DFT results

Ge5 Mn7 Pd6 (space group #189) by DFT-r2SCAN -> largest atomic magnetic moment 4.10 μ_B, volume magnetization μ0M 0.74 T, spin polarization ratio at the Fermi energy (absolute value) 12 %, FM stabilisation energy against the most favourable competing order -8 meV per magnetic atom
Br3 Cs1 Nb1 (space group #187) by r2SCAN+rVV10 -> largest atomic magnetic moment 1.58 μ_B, volume magnetization μ0M 0.00 T, FM stabilisation energy against the most favourable competing order -186 meV per magnetic atom
ZnMnO2 (space group P41212) by r2SCAN+U -> largest atomic magnetic moment 4.01 μ_B, volume magnetization μ0M 0.00 T, FM stabilisation energy against the most favourable competing order -63 meV per magnetic atom
Na2AcCmTe4 (space group #119) by DFT-r2SCAN -> largest atomic magnetic moment 6.86 μ_B, volume magnetization μ0M 0.00 T, FM stabilisation energy against the most favourable competing order -4 meV per magnetic atom
Cr1 F4 Rb1 (space group #15) by r2SCAN+U -> largest atomic magnetic moment 2.37 μ_B, volume magnetization μ0M 0.00 T, FM stabilisation energy against the most favourable competing order -7 meV per magnetic atom
Mn2 O3 (space group #15) by DFT-r2SCAN -> largest atomic magnetic moment 3.22 μ_B, volume magnetization μ0M 0.00 T [observed: Mn2 O3 (Pbca): ordered moment = 4.2 μB (for Mn, 2 K, neutron powder diffraction)]
B2 Lu1 Mn2 (space group #139) by DFT-PBE -> largest atomic magnetic moment 1.50 μ_B, volume magnetization μ0M 0.00 T, spin polarization ratio at the Fermi energy (absolute value) 0.0 %, FM stabilisation energy against the most favourable competing order -35 meV per magnetic atom
Mn3Si (space group Fm-3m) by DFT-PBE -> largest atomic magnetic moment 2.43 μ_B, volume magnetization μ0M 0.26 T, spin polarization ratio at the Fermi energy (absolute value) 93 %, FM stabilisation energy against the most favourable competing order 0.0 meV per magnetic atom [observed: ordered moment = 1.72 μB (D0_3, for Mn, 4.2 K, C site)]
Ag1 Cr1 F5 (space group #15) by DFT-r2SCAN -> largest atomic magnetic moment 2.15 μ_B, volume magnetization μ0M 0.25 T, FM stabilisation energy against the most favourable competing order 1.6 meV per magnetic atom
CrSbO4 (space group I41md) by PBE+U -> largest atomic magnetic moment 2.43 μ_B, volume magnetization μ0M 0.00 T, FM stabilisation energy against the most favourable competing order -5 meV per magnetic atom
Co1 Hf3 (space group #121) by DFT-r2SCAN -> largest atomic magnetic moment 0.12 μ_B, volume magnetization μ0M 0.05 T, spin polarization ratio at the Fermi energy (absolute value) 5 %, FM stabilisation energy against the most favourable competing order 1 meV per magnetic atom
RbCrO2 (space group R-3m) by DFT-r2SCAN -> largest atomic magnetic moment 2.51 μ_B, volume magnetization μ0M 0.67 T, FM stabilisation energy against the most favourable competing order 0.0 meV per magnetic atom
Cu3 Fe1 Nd1 O12 Ti3 (space group #148) by r2SCAN+U (remark: 4f moments left out) -> largest atomic magnetic moment 3.99 μ_B, volume magnetization μ0M 0.11 T, FM stabilisation energy against the most favourable competing order -26 meV per magnetic atom
Cu3 Ga2 Mn3 (space group #187) by DFT-r2SCAN -> largest atomic magnetic moment 3.67 μ_B, volume magnetization μ0M 0.00 T, spin polarization ratio at the Fermi energy (absolute value) 0.0 %, FM stabilisation energy against the most favourable competing order -86 meV per magnetic atom
As3 Cu1 Li2 Mn3 (space group #59) by DFT-r2SCAN -> largest atomic magnetic moment 4.00 μ_B, volume magnetization μ0M 0.00 T, FM stabilisation energy against the most favourable competing order -414 meV per magnetic atom
Be3 Fe1 Mn2 (space group #166) by DFT-r2SCAN -> largest atomic magnetic moment 3.33 μ_B, volume magnetization μ0M 0.00 T, spin polarization ratio at the Fermi energy (absolute value) 0.0 %, FM stabilisation energy against the most favourable competing order -73 meV per magnetic atom
F12 Fe3 Ir1 (space group #167) by r2SCAN+U -> largest atomic magnetic moment 4.06 μ_B, volume magnetization μ0M 0.00 T, FM stabilisation energy against the most favourable competing order -79 meV per magnetic atom
B2 Mn1 O4 (space group #40) by r2SCAN+U -> largest atomic magnetic moment 4.18 μ_B, volume magnetization μ0M 0.00 T, FM stabilisation energy against the most favourable competing order -7 meV per magnetic atom
Cl4 O4 Pb1 U2 (space group #10) by r2SCAN+rVV10 -> largest atomic magnetic moment 0.87 μ_B, volume magnetization μ0M 0.00 T, FM stabilisation energy against the most favourable competing order -13 meV per magnetic atom
Cl2 F1 O1 Ru1 (space group #12) by r2SCAN+rVV10 -> largest atomic magnetic moment 1.09 μ_B, volume magnetization μ0M 0.00 T, FM stabilisation energy against the most favourable competing order -209 meV per magnetic atom
F1 Fe3 Ni1 O5 (space group #14) by r2SCAN+U -> largest atomic magnetic moment 3.88 μ_B, volume magnetization μ0M 0.00 T, FM stabilisation energy against the most favourable competing order -197 meV per magnetic atom
Ge1 Mn1 O6 Sr2 (space group #225) by DFT-r2SCAN -> largest atomic magnetic moment 2.45 μ_B, volume magnetization μ0M 0.00 T, FM stabilisation energy against the most favourable competing order -18 meV per magnetic atom
Gd2 Lu1 Pt2 (space group #148) by DFT-r2SCAN (remark: the magnetic order is undecided) -> largest atomic magnetic moment 7.16 μ_B, volume magnetization μ0M 1.47 T, spin polarization ratio at the Fermi energy (absolute value) 9 %, FM stabilisation energy against the most favourable competing order 4 meV per magnetic atom
rhombohedral double perovskite Sr2CrOsO6 by r2SCAN+rVV10 -> largest atomic magnetic moment 2.20 μ_B, volume magnetization μ0M 0.00 T, FM stabilisation energy against the most favourable competing order -282 meV per magnetic atom [observed: ordered moment = 2.03 μB (for Cr, give or take 0.3, at 2 K, by neutron diffraction, on a powder), saturation moment per atom = 0.022 μB (polycrystal, 4.5 K, vibrating-sample magnetometry up to 35 T)]
LiFe5S8 (space group R-3m) by DFT-r2SCAN -> largest atomic magnetic moment 3.57 μ_B, volume magnetization μ0M 0.23 T, spin polarization ratio at the Fermi energy (absolute value) 57 %, FM stabilisation energy against the most favourable competing order -338 meV per magnetic atom
F2 Mn1 Na2 O4 S1 (space group #12) by DFT-r2SCAN -> largest atomic magnetic moment 4.12 μ_B, volume magnetization μ0M 0.00 T, FM stabilisation energy against the most favourable competing order -8 meV per magnetic atom
Be1 K1 Si1 (space group #187) by DFT-r2SCAN -> largest atomic magnetic moment 0.08 μ_B, volume magnetization μ0M 0.06 T, spin polarization ratio at the Fermi energy (absolute value) 20 %, FM stabilisation energy against the most favourable competing order 6.8 meV per magnetic atom
Ni2GaO4 (space group Fd-3m) by DFT-r2SCAN -> largest atomic magnetic moment 1.33 μ_B, volume magnetization μ0M 0.51 T, spin polarization ratio at the Fermi energy (absolute value) 100 %, FM stabilisation energy against the most favourable competing order 6 meV per magnetic atom
F7 Ga1 K1 Mn1 (space group #74) by r2SCAN+U -> largest atomic magnetic moment 3.24 μ_B, volume magnetization μ0M 0.00 T, FM stabilisation energy against the most favourable competing order -1.2 meV per magnetic atom
RhIrO4 (space group Cmmm) by DFT-r2SCAN (remark: the magnetic order is undecided) -> largest atomic magnetic moment 0.16 μ_B, volume magnetization μ0M 0.08 T, spin polarization ratio at the Fermi energy (absolute value) 27 %, FM stabilisation energy against the most favourable competing order 3.1 meV per magnetic atom
B4 Fe4 Y1 (space group #137) by DFT-r2SCAN (remark: the magnetic order is undecided) -> largest atomic magnetic moment 1.77 μ_B, volume magnetization μ0M 0.04 T, spin polarization ratio at the Fermi energy (absolute value) 12 %, FM stabilisation energy against the most favourable competing order -46 meV per magnetic atom
Au1 Fe2 Mn1 (space group #225) by DFT-r2SCAN -> largest atomic magnetic moment 3.67 μ_B, volume magnetization μ0M 0.00 T, spin polarization ratio at the Fermi energy (absolute value) 0.0 %, FM stabilisation energy against the most favourable competing order -19.5 meV per magnetic atom